Simulation summary

Crystal, Space group, System, Theory, Remark, Result, experiment
B2NP, Cm, -, HSE06@PBE, -, computed minimum direct energy gap 1.993 eV, -
PrLuAgZn, P4mm, -, r²SCAN, doubtful: it includes the strain energy of another functional's geometry, heat of formation -0.3 eV per atom, -
SnZnSe2, R-3m, -, GGA-PBEsol, -, K0 66 GPa, -
t-tellurium, -, "+3.6% strain along the [0001] axis, no transverse cell relaxation", r²SCAN+rVV10, -, energy difference ΔE with respect to the unstrained lattice 9.693 meV per atom; uniaxial stress (tension positive) 2.434 GPa, -
Li2HfTeO6, R3, -, MACE-MPA-0+D3(BJ) (machine-learned potential), -, volume per atom 11 Å³ per atom, -
Ag9InSn2, P-6m2, +2.4% biaxial strain parallel to (11-20), GGA-PBE, -, computed VBM–CBM gap 0.0 eV, -
ZrWS4, Pc, -, r²SCAN, -, heat of formation -1.0 eV per atom, -
VNbAs2Cl2, P2/m, -, PET-OMat-S (machine-learned potential), -, GH 20.51 GPa; isotropic Young's modulus in the Voigt–Reuss–Hill (VRH) scheme 52.99 GPa; Voigt-Reuss-Hill Poisson ratio ν_VRH 0.292; aggregate compressional wave velocity VP 3.819 km/s; shear sound speed (polycrystalline) 2.070 km/s; elastic Debye temperature θD 248.9 K, -
Pb2Sc2Te5, Cm, -, r²SCAN+rVV10, -, hole effective mass (harmonic mean over directions) 0.272 m0, -
Mo2ReS5Se, -, "two-dimensional crystal, in-plane strain: +0.8%, biaxial", LDA, doubtful, work function Φ 4.3 eV, -
YCuF2Cl2, P4mm, -, r²SCAN+rVV10, doubtful, hole effective mass (harmonic mean over directions) 1.186 m0, -
LaBiAl2O6, P4/mmm, -, r²SCAN, -, hole effective mass (harmonic mean over directions) 1.156 m0, -
RuZrTiN3, P3m1, -, SevenNet-0 (machine-learned potential), -, heat of formation -0.9 eV per atom, -
ZnCu2, I4/mmm, -1% biaxial strain in the (001) plane, PET-MAD-S 1.6 (machine-learned potential), -, volume per atom 12 Å³ per atom, -
ordered Si1.5Ge0.5C, Pmm2, "(010) in-plane biaxial strain of +1.6%, no out-of-plane cell relaxation", PBE+D3(BJ), -, density of states within about 0.4 eV of the Fermi energy 0.143 states/eV per atom, -
manganese metavanadate, C2/m, -, HSE06, -, computed VBM–CBM gap 2.1 eV, -
Bi2AuCuS4, Pm, -1.5% biaxial strain parallel to (001), GGA-PBEsol, -, energy difference ΔE with respect to the unstrained lattice 3.492 meV per atom; mean in-plane normal stress in the tension-positive convention -1.611 GPa, -
Mo2SSe2Te, P3m1, +0.5% biaxial strain parallel to (0001), MACE-MPA-0+D3(BJ) (machine-learned potential), -, volume per atom 21 Å³ per atom, -
Cu2AlGaO4, P-3m1, P = 3 GPa, GGA-PBE, -, computed VBM–CBM gap 1.5 eV, "CuAl0.5Ga0.5O2 (alloy, R-3m) at ambient pressure: band gap = 2.84 eV (optical absorption)"
B3As2Sb, Imm2, at the lattice parameters of B3P2Sb, GGA-PBE, -, average nearest-neighbor distance 2.032 Å; avg. NN distance at the As site (4 neighbors) 2.020 Å, -
GaS, -, "sheet, on the lattice of GaSe", r²SCAN, -, valence band maximum below the vacuum level 6.2 eV, -
ordered Hf0.75Ti0.25O2, Immm, +1.5% biaxial strain parallel to (001), GGA-PBE, doubtful, electron band mass 1.49 m0, -
Cd2HfGeO6, R3, -, GGA-PBEsol, -, density 8.293 g/cm³; average nearest-neighbor distance 1.983 Å; unit-cell parameter a 5.395 Å, -
TiVO4, I-4m2, relaxed from the Imm2 structure, GGA-PBEsol, -, density 4.128 g/cm³; average nearest-neighbor distance 1.908 Å; unit-cell parameter a 3.740 Å; cell parameter along the c axis 9.362 Å; min. NN distance for V 1.900 Å, -
CaHfMn4Si4, C2/m, -, r²SCAN, doubtful: it includes the strain energy of another functional's geometry, heat of formation -0.4 eV per atom, -
MoReS4, -, sheet, r²SCAN, -, density of states within about 0.2 eV of the Fermi energy 0.527 states/eV per atom, -
Co2CuSn, F-43m, P = 1.5 GPa, GGA-PBEsol, -, density of states within about 0.2 eV of the Fermi energy 1.432 states/eV per atom; average electron speed at the Fermi level 2.228 10⁵ m/s; spin polarisation of the electronic states near the Fermi level -71.44 %; maximum local spin moment 1.385 Bohr magnetons, -
sodium hydride, Fm-3m, +2% biaxial strain parallel to (001), GGA-PBE, -, lowest optical phonon frequency at Γ (imaginary shown as negative) 422.2 cm⁻¹; average ε∞ 3.126, -
BiTaSe4, Cm, +1% biaxial strain parallel to (100), PBE+D3(BJ), -, volume per atom 25 Å³ per atom, -
CoNiCu2, R-3m, -, MACE-MPA-0 (machine-learned potential), -, heat of formation 0.1 eV per atom, -
NbOF2, P4/mmm, -, SCAN, -, volume per atom 16 Å³ per atom, -
W2GeSiTe8, Pmmm, -, PET-OMAD-S (machine-learned potential), -, volume per atom 28 Å³ per atom, -